Formula	Space group	Case	Method	Remark	Calculated band gap [eV]	experiment
TaMo5Ir2	P-4m2	-	HSE06	-	0.00	-
BiSF	P63mc	-	LDA	-	1.59	-
NiAuBi2	#164	with the lattice vectors of NiAuSn2	r²SCAN+rVV10	-	0.00	-
niobium monoxide	#221	-	BEEF-vdW	-	0.00	band gap 0 eV (NaCl type, a metal, no gap)
Ag2GaAlO4	#164	-	PBEsol0	-	3.09	-
B7P2As3Sb2	#160	+3.6% equibiaxial strain in (11-20)	LDA	doubtful: the gap is so narrow that the bands may be crossed or inverted	0.09	-
ScSnIO6	P312	+2.4% biaxial strain in the (0001) plane, other dimensions held	HISS	-	2.86	-
Hf2PtSe3STe2	Cm	+3% biaxial strain in the (001) plane	r²SCAN+D3(BJ)	-	0.41	-
ordered Cd0.75Hg0.25Te	#160	P = 2 GPa	HSE06	-	1.05	Cd0.75Hg0.25Te (alloy, F-43m): optical gap 1.03 eV (film, electrodeposited, annealed at 300 C, optical absorption)
NbCuZn2	P4/mmm	-	HISS	-	0.00	-
YIn2GaN4	#25	-	LDA	-	0.82	-
Li2TeIBr5	Cm	-	PBEsol+D3(BJ)	-	1.74	-
BaGeAs2O8	#12	under biaxial strain of +1% in the (001) plane, other dimensions fixed	r2SCAN	-	3.73	-
Mg3PBr3	Pm	on the lattice of Mg3PCl3	SCAN	-	2.58	-
ZrAuIn	#216	-	GW (G0W0 from HSE06)	-	0.68	-
Hf2ZrMoSe8	#12	-	HISS	not the ground state	0.00	-
chromium disilicide	#70	+1% equibiaxial strain in (001)	HSE06	-	0.75	unstrained CrSi2 (phase not stated): band gap 0.3 eV (single crystal, thermal gap from resistivity slope, high-temperature resistivity)
MnFe2Al3	#65	-	HSE06	-	0.00	-
YScCu	#107	with the lattice vectors of YScAg	HSEsol	-	0.00	-
WPtCd	P4/nmm	+3% biaxial strain in the (001) plane	HSE06	-	0.00	-
Al4Si4As3P	#8	-	r2SCAN	-	1.32	-
CaAg2GeS4	#23	under uniaxial strain of +1.5% in the [100] direction	PBEsol	doubtful: the gap is so narrow that the bands may be crossed or inverted	0.03	-
Ca2LaNbO6	#87	-	MN12-SX	-	4.73	-
K2BaSnI6	#146	under uniaxial strain of +1.6% in the [11-20] direction	mTASK	-	4.09	-
YPSe4	#2	P = 0.5 GPa	HSEsol	-	2.02	-
CuAgGa4As2S4	#21	-	HISS	-	1.62	-
rhombohedral perovskite LaNiO3	-	-	LDA	-	0.00	band gap 0 eV (a metal, no gap)
ordered Mg0.5Zn0.5O	#141	under uniaxial strain of -2.4% in the [001] direction	HSE12s	-	4.40	Mg0.5Zn0.5O (alloy): band gap 4.5 eV (film)
Sr4GeSI2	#10	-	HSE06	-	0.65	-
CdI2-type vanadium diiodide	-	-	r²SCAN+rVV10	-	1.94	-
Ag3Al	#65	with the lattice vectors of Zn3Al	HSE06	doubtful: it relaxed to a cell whose proportions differ from the given one's by over 8%	0.00	-
AuAl	#198	-	OFR2	-	0.00	AuAl (phase not stated): band gap 0 eV (metallic, no gap)